Simulation summary

DFT-PBEsol predicts that MnFePt3Ni3 (P-4m2) has a volume per atom of 12.7 Å3/atom.
DFT-PBE predicts that Heusler LiPd2Ge (Fm-3m) has a volume per atom of 14.1 Å3/atom.
DFT-PBE predicts that K4NaCl5 (I4/m) (at 4 GPa) has a cell length a of 9.348 Å, a cell parameter along the c axis of 5.951 Å, a density ρ of 2.277 g cm⁻³, a mean nearest-neighbour (NN) spacing of 2.861 Å, a minimum distance from Na to its nearest neighbors of 2.779 Å and a distance from sodium to the furthest atom in its first coordination sphere of 2.976 Å.
DFT-PBEsol predicts that Ba3ZrSn2O9 (P-3m1, #164) has a volume per atom of 14.2 Å3/atom.
Experimentally, GaN (P63mc) at ambient pressure has a volume of 11.52 Å³/atom (diffraction). DFT-PBE predicts that alpha-GaN (pressurized to 6 GPa) has a volume per atom of 11.4 Å3/atom.
PET-OMat-S (machine-learned potential) predicts that SnWO5 (Cc, #9) has a B0 of 83 GPa.
In experiments on SnO2 (P42/mnm), the shear modulus is 101.8 GPa (rutile), the Young's modulus is 263 GPa (298 K), the C11 is 261.7 GPa (single crystal), the C12 is 177.2 GPa (cassiterite (rutile structure), 298 K), the C13 is 156 GPa (single crystal, ultrasonic pulse superposition) and the C33 is 449.6 GPa (cassiterite (rutile structure), 298 K). DFT-PBEsol gives rutile SnO2 (P42/mnm) (started as rutile) a G_VRH of 88.84 GPa, an E_VRH of 231.8 GPa, a c11 of 235.8 GPa, a c12 of 167.9 GPa, a c13 of 150.0 GPa and a c33 of 415.6 GPa.
DFT-PBEsol predicts that Ba3NiTa2O9 (P-3m1) has a formation energy of -2.84 eV per atom.
HSE06@PBE predicts that ZrSn4S8Se2 (P3m1, #156) ((0001) in-plane biaxial strain of +1.5%, no out-of-plane cell relaxation) has a calculated direct gap Eg,dir of 1.992 eV.
RPBE gives B2 NiAl (with the lattice vectors of RuAl) a density of states N(E) averaged over approximately EF ± 0.2 eV of 0.481 states/eV per atom and a max. atomic spin moment ms of 0.000 Bohr magnetons.
vdW-DF-C09 predicts that FeCoF4 (Cmmm, #65) ([010] axis strained uniaxially by -0.8%) has a volume per atom of 11.6 Å3/atom.
DFT-PBEsol predicts that TiVSi4 (Amm2, #38) ([001] axis strained by +3%, remaining dimensions unchanged) has a calculated band gap of 0.00 eV.
DFT (r2SCAN) predicts that InSbO4 (P3121) has a calculated band gap of 2.32 eV.
hybrid DFT (HSE06) gives ordered Sc0.75In0.25N (Pm-3m, #221) (pressurized to 20 GPa) a calculated direct gap Eg,dir of 1.663 eV.
DFT (r2SCAN) gives CaMg2As2 (P-3m1, #164) a G_VRH of 40.93 GPa, an E_VRH of 98.41 GPa, a c11 of 114.3 GPa, a c12 of 35.81 GPa and a c13 of 25.77 GPa.
EAM (force field) predicts that FeCoPd (P3m1, #156) (remark: without LO-TO splitting) has a highest-frequency Γ mode without LO–TO splitting of 260 1/cm.